DFT results

Li2CaY4Cu3 (space group P4/mmm) by r2SCAN => energy of formation -0.09 eV/atom
NaPbP (space group #186) by r2SCAN+rVV10 => static permittivity 14.7
CdI2-type SiS2 (space group P-3m1) by r2SCAN+rVV10 => volume 18.3 Å³/atom; vs measured: SiS2 (I-42d): volume 21.34 Å³/atom (diffraction)
rock-salt SrS (space group #225) by optB86b-vdW => volume 27.0 Å³/atom; vs measured: volume 27.26 Å³/atom (diffraction)
Li3CrO2F2 (space group #166) by r2SCAN+U => net moment 0.00 μB/atom
NaMo2S4 (space group #166) by PBEsol => volume 16.8 Å³/atom
Ti3Nb2Mo (space group #156) by r2SCAN => density 6.94 g/cm³, energy above competing phases 36 meV/atom, cohesive energy 5.44 eV/atom, states at Fermi level 1.17 per eV per atom
Mg2Rh4TlSn (space group I41/amd) by r2SCAN => net moment 0.00 μB/atom
ErCuSi (space group P63/mmc) by PBEsol, quasi-harmonic to first order => mean linear thermal expansion from 300 to 1000 K by PBEsol 8.9 10⁻⁶/K, mean linear thermal expansion at 300 K by PBEsol 8.3 10⁻⁶/K, mean Grüneisen parameter at 300 K by PBEsol 1.12, thermal pressure coefficient at 300 K by PBEsol 2.49 MPa/K
SmOBr (space group R-3m), temperature: 300 by r2SCAN+rVV10 => lattice thermal conductivity in r2SCAN with dispersion forces at 300 K in the best direction 15.9 W/(m K), mean lattice thermal conductivity with one isotope of each element at 300 K by the Boltzmann equation in r2SCAN 11.46 W/(m K), share of the heat-carrying phonons' scattering that is by four-phonon collisions at 300 K by the Boltzmann equation in r2SCAN 7 %, free path beyond which half of the heat is carried at 300 K by the Boltzmann equation in r2SCAN 53.5 nm
Na2MgSiS4 (space group #5) by r2SCAN (remark: without LO-TO splitting) => top optical phonon 522 cm-1
HfO2 (space group Pbcn) by r2SCAN => bulk modulus 191 GPa; vs measured: HfO2 (PbCl2 type, Pnma): bulk modulus 340 GPa
LiSnN (space group #186) by r2SCAN => volume 15.6 Å³/atom
KNbSiO5 (space group #76) by HSE06 => calculated band gap 4.88 eV
NiPtCuAl (space group P4/nmm) by PBEsol => resistivity at 300 K of a square wire 8 nm wide 16.3 μΩ cm
Rb3TbF6 (space group #146) by r2SCAN => hydrostatic piezoelectric coefficient 20.9 pC/N, least principal strain coefficient in a field along the polar axis -11.6 pC/N, largest piezoelectric shear coefficient 42.0 pC/N, largest coupling of a shear thickness vibration 14.3 %
NaZrTcH6 (space group #216) by r2SCAN => density 4.75 g/cm³, energy above competing phases -22 meV/atom, cohesive energy 3.39 eV/atom
SnClF (space group #11) by r2SCAN+rVV10 => density 4.24 g/cm³, energy above competing phases 20 meV/atom, cohesive energy 3.72 eV/atom
CaF2 (space group Fm-3m) by a learned potential, Reuss's bound at 300 K, on a structure that the potential relaxed and DFT didn't => Reuss bulk modulus at 300 K by a learned potential 83.4 GPa; vs measured: bulk modulus 83 GPa (fluorite)
UO3 (space group #221) by r2SCAN+D4 => density 6.72 g/cm³, energy above competing phases 18 meV/atom; vs measured: density 6.67 g/cm³ (δ, X-ray)
BiHg2BeF7 (space group #9) by r2SCAN, on the structure from HSE06 => electronic permittivity in r2SCAN 2.98
Ca2As (space group R-3m) by r2SCAN => energy of formation -1.02 eV/atom
Y4Se5 (space group #87) by r2SCAN => energy of formation -2.15 eV/atom
β-BaZn2P2 by r2SCAN+rVV10 => energy of formation -0.83 eV/atom